## C2Cl6Zn (space group P2_1/c), pressure: 2 GPa
M06-SX results
calculated direct band gap: 5.084 eV

## tetradymite-type Sb2SeTe2 (space group R-3m)
HSE06 results
calculated direct band gap: 0.203 eV
lab value: band gap = 0.34 eV (296 K, optical transmission)

## C2H7ClN4O4Te (space group P-1)
rev-vdW-DF2 results
calculated direct band gap: 2.299 eV

## ordered Ga0.8Al0.2As (space group I-4)
GW (G₀W₀@PBE) results
calculated direct band gap: 1.560 eV
lab value: Ga0.8Al0.2As (alloy, F-43m): band gap = 1.7 eV (film, host layers of quantum well solar cell)

## Cs2SiH6 (space group Fm-3m), uniaxial strain ε = -2% along [001]
GAM results
calculated direct band gap: 2.437 eV

## BaMgS2 (space group Pmmn)
HSEsol results
calculated direct band gap: 3.128 eV

## Ba2GaNbO6 (space group P4/mmm), uniaxial strain ε = -1.6% along [100]
HSE06 results
calculated direct band gap: 2.576 eV
energy relative to the unstrained structure: 2.755 meV/atom
axial stress under uniaxial loading (tensile positive): -4.344 GPa

## ordered As2Te1.5S1.5 (space group Cm), +2.4% biaxial (001) strain at constant perpendicular cell length
r2SCAN+D4 results
calculated direct band gap: 0.935 eV